First-principles data

[rigid-ion Morse (force field)] beta-Al2TiO5 [Cmcm], -1% uniaxial strain along [001] (remark: doubtful: it relaxed to a cell whose proportions differ from the given one's by over 8%): volume = 10.2 A^3/atom
[r2SCAN+D3(BJ)] BrH phase III (remark: doubtful): volume = 22.0 A^3/atom; vs experiment: volume = 23.36 Å³/atom (diffraction)
[r2SCAN meta-GGA] Cu₃S₄Zr [#215]: volume = 21.3 A^3/atom
[DFT (PBEsol)] Cd₂Ga₂Y [#139]: volume = 21.0 A^3/atom